Calculated properties

Formula & Symmetry & System & observed & Theory & Remark & Result \\
\hline
Li-Bi compound Li$_{3}$Bi & P6$_{3}$/mmc & uniaxial [11$\bar{2}$0] strain of +2.4%, laterally clamped & - & PET-OMat-S (machine-learned potential) & - & strain energy per atom 2.276 meV/atom; uniaxial stress (tension positive) 1.391 GPa \\
BiSc3Se2Te4 & - & sheet & - & PBE & doubtful & ionization potential (IP) 5.71 eV \\
GeSi$_{4}$C$_{4}$Sn & P3m1 & at 2 GPa & - & GFN1-xTB (tight binding) & - & V/N 13.3 Å3/atom \\
ordered GaTe0.25Se0.25S0.5 & Fmm2, #42 & uniaxially strained by -1% along [001] & - & PBEsol & - & strain energy per atom 0.279 meV/atom; uniaxial stress (tension positive) -0.299 GPa \\
Ge$_{5}$Si$_{7}$ & P3m1 & - & - & PBE & - & a 3.930 Å; c 19.48 Å; density 3.568 g/cc; mean nearest-neighbour (NN) spacing 2.401 Å; shortest Si–neighbor distance in the first coordination shell 2.380 Å; longest Si bond length in the first coordination shell 2.437 Å \\
PbCaZrNbO$_{6}$ & F$\bar{4}$3m & - & - & PBEsol & - & V/N 13.4 Å3/atom \\
Co-Pt-Ni compound Co$_{2}$PtNi$_{9}$ & P4/mmm & - & - & EAM (force field) & - & bulk modulus 190 GPa \\
SnHgSeTe & Pmm2 & +4.5% uniaxial strain along [010] & - & PBE+SOC & - & V/N 30.4 Å3/atom \\
SnTe & R-3m & - & SnTe (rock salt, Fm-3m): band gap = 0.18 eV & r2SCAN & - & calculated VBM–CBM gap 0.00 eV \\
Ga$_{2}$TeSe & P3m1 & - & - & MACE-MPA-0+D3(BJ) (machine-learned potential) & - & bulk modulus 31 GPa \\
barium zirconium antimonide (BaZrSb$_{6}$) & C2/m & (001) biaxial strain, ε = +2.4% & - & PBE & doubtful & electronic DOS in a window of about ±0.2 eV centered on the Fermi energy 0.304 states/eV per atom \\
tantalum chromium nitride (Ta$_{2}$CrN$_{3}$) & P$\bar{6}$2m & - & - & LDA & - & electronic DOS in a window of about ±0.2 eV centered on the Fermi energy 0.357 states/eV per atom; DOS spin polarization near E$_{F}$ 64.56 %; maximum local spin moment 1.307 μB \\
SnSiN$_{2}$O & Cc & - & - & r2SCAN & - & E$_{f}$ -1.05 eV atom⁻¹ \\
sodium copper oxide (NaCuO) & I4/mmm & uniaxial [100] strain of +3%, laterally clamped & - & PBE & - & strain energy per atom 3.174 meV/atom; uniaxial stress (tension positive) 2.293 GPa \\
Ga5ScN6 & Cm & - & - & PBEsol & - & average distance from the Sc site to its 4 nearest neighbors 2.053 Å \\
titanium vanadium oxide (TiVO$_{4}$) & Cmmm & (001) biaxial strain, ε = +2% & - & PBE & - & V/N 10.7 Å3/atom \\
K2AgNbS4 & Fddd & - & - & PBE & - & calculated VBM–CBM gap 2.16 eV \\
CsSbP$_{2}$O$_{8}$ & P$\bar{3}$ & +1.6% uniaxial strain parallel to [0001] & - & optB88-vdW & - & calculated min. direct gap 2.640 eV \\
lead titanium hafnium oxide (PbTi$_{2}$HfO$_{6}$) & P4/mmm & - & - & MACE-MPA-0 (machine-learned potential) & doubtful: it relaxed to a cell whose proportions differ from the given one's by over 8% & V/N 11.8 Å3/atom \\
Au & Fm$\bar{3}$m & - & C44 = 42 GPa (cubic, single crystal, 296.5 K), Poisson's ratio = 0.44 (annealed), longitudinal speed of sound = 3240 m/s, or 3.24 km/s (293 K, hard-drawn), transverse speed of sound = 1.2 km/s (approximate), Debye temperature = 165 K (compiled low-temperature limit) & PBEsol & - & C44 35.21 GPa; Poisson's ratio (Hill) 0.435; v$_{L}$ (polycrystal) 3.279 km/s; S-wave velocity of the polycrystalline material 1.114 km/s; θ$_{D}$^el 146.7 K \\
yttrium lanthanum chloride (YLaCl$_{6}$) & P$\bar{6}$ & (0001) biaxial strain, ε = +1% & - & PET-OMat-S+D3(BJ) (machine-learned potential) & - & strain energy per atom 0.547 meV/atom; direction-averaged in-plane stress σ$_{ip}$ (positive for tension) 0.356 GPa \\
4H-Si & - & - & Si (diamond cubic, Fd-3m): highest zone-centre phonon = 520 cm⁻¹ (single crystal, micro-Raman) & GFN1-xTB (tight binding) & without LO-TO splitting & highest optical phonon frequency at Γ 440 cm^-1 \\
MnVC2 & P-6m2 & -1% uniaxial strain along [0001] & - & LDA & - & V/N 8.0 Å3/atom \\
HgTe & P63/mmc & - & HgTe (F-43m): volume = 33.50 Å³/atom (diffraction) & optB88-vdW & - & V/N 29.3 Å3/atom \\
Ge$_{3}$Si$_{3}$N$_{8}$ & C2 & (001) biaxial strain, ε = -3% & - & HSE06@PBE & - & calculated min. direct gap 4.723 eV \\
TcO2 & P21/c & - & - & r2SCAN & - & electronic DOS in a window of about ±0.4 eV centered on the Fermi energy 0.505 states/eV per atom \\
copper indium gallium oxide (Cu$_{2}$InGaO$_{4}$) & P2/m & - & - & revPBE & doubtful: it includes the strain energy of another functional's geometry & E$_{f}$ -1.07 eV atom⁻¹ \\
Sc3AlN4 & C2/m & -0.8% biaxial strain in the (001) plane & - & PET-OMat-S (machine-learned potential) & - & strain energy per atom 1.952 meV/atom; direction-averaged in-plane stress σ$_{ip}$ (positive for tension) -3.623 GPa \\
SnSi$_{3}$O$_{8}$ & Fmm2 & - & - & PBE & - & density 2.231 g/cc; mean nearest-neighbour (NN) spacing 1.650 Å; a 5.474 Å; unit cell dimension b 13.10 Å; c 13.74 Å; average distance from the Sn site to its 4 nearest neighbors 1.918 Å \\
MnFeCo3Ni3 & P4mm & - & - & PBEsol & - & electronic DOS in a window of about ±0.2 eV centered on the Fermi energy 1.223 states/eV per atom; DOS spin polarization near E$_{F}$ 0.12 %; maximum local spin moment 2.635 μB \\
In$_{3}$P$_{2}$As & P3m1 & ordered, space group P3m1, 17% unlike pairs & - & MACE-MPA-0+D3(BJ) (machine-learned potential) & - & ΔE relative to the P3m1 ordered structure (33% unlike pairs) 1.483 meV/atom \\
cubic antiperovskite Ca$_{3}$SnO & - & - & a = 4.827 Å (single crystal, 295 K, single-crystal X-ray diffraction) & PBEsol & - & density 3.877 g/cc; mean nearest-neighbour (NN) spacing 2.588 Å; a 4.779 Å; average distance from the Sn site to its 12 nearest neighbors 3.380 Å \\